With DFT (r2SCAN), we obtain for CoP [Pnma] a cell volume per atom of 11.2 A^3/atom. When it is measured, the volume is 11.66 Å³/atom (diffraction).

Calculations on the (001) surface of wulfenite (PbMoO4) [I41/a] (6.0 Å film) with PET-OMat-S (machine-learned potential) yield a γ_surf of 0.16 J/m².

With optB88-vdW, we obtain for a sheet of InGaSe2 [P63mc] (4 layers) (remark: doubtful) an E_vac − E_CBM of 5.25 eV.

With DFT (LDA), we obtain for the (11-20) surface of CoPt2NiSi2 [R3m] (7.7-Å-thick slab) a workfunction of 5.07 eV.

Calculations on a neutral vacant niobium site in Ti2NbN3 [I4/mmm] (30-atom supercell, elemental reference states) with PET-MAD-S 1.6 (machine-learned potential) yield an E_form of 0.62 eV.

Calculations on a neutral aluminum antisite on the gallium site (site 5 of 5) in Ga5Al3N8 [P3m1] (supercell size: 48 atoms) with DFT (r2SCAN) yield a calculated largest gap near EF of 2.977 eV and a calculated E_gap (HOMO-LUMO) of 2.977 eV.

Calculations on the (001) surface of rock-salt ScN [Fm-3m] (15.8 Å film) with LAK yield an E_vac − E_CBM of 3.35 eV.

Calculations on a (100)-cut slab of SnGeO4 (t_film ≈ 10 Å, surface ∥ parent {110}_tet, Se replacing the outermost O) with revTPSS yield a calculated VBM–CBM gap of 0.00 eV.

Calculations on a neutral vacant cadmium site in wurtzite CdTe [P63mc] (supercell size: 36 atoms) with DFT (PBEsol) (remark: doubtful) yield a net magnetic moment of the simulation cell (spin only) of 0.460 Bohr magnetons and a highest spin moment of any atom of 0.036 Bohr magnetons.

With PET-MAD-S 1.6 (machine-learned potential), we obtain for MgY2GeSb [Pmc21] a K0 of 47 GPa.

Calculations on the (11-20) surface of NiPt [P-6m2] (8.0 Å film) with DFT (r2SCAN) (remark: doubtful: it includes the strain energy of another functional's geometry) yield a γ_surf of 1.98 J/m².

With PBE+D3(BJ), we obtain for the (10-10) surface of wurtzite MgTe [P63mc] (4.0-Å-thick slab) (remark: doubtful: it includes the strain energy of another functional's geometry) a γ_surf of 0.39 J/m².

Calculations on a neutral vacant zirconium site in monoclinic ZrO2 (oxygen-rich, 24 atoms/cell) with DFT (PBE) yield an E_form of 5.84 eV.

Calculations on NiCuAl [Cm] with DFT (PBE) yield a mean density of states in a window of roughly ±0.2 eV centred on EF of 0.506 states/eV per atom.

With DFT (PBEsol), we obtain for FePd2Co3Ni3 [P31m] a ΔHf of 0.04 eV atom⁻¹.

With DFT (LDA), we obtain for the (100) surface of HfSnO4 [Cmmm] (13.6-Å-thick slab) an E_vac − E_CBM of 6.43 eV.